## Y$_3$SbSe$_2$ (Immm)
DFT-PBEsol results
θ$_D$ from the mean sound velocity: 295.1 K

## scheelite CaWO$_4$
PET-OMat-S (machine-learned potential) results
atomic volume: 13.6 Å^3/atom
experiment: volume = 13.03 Å³/atom (diffraction)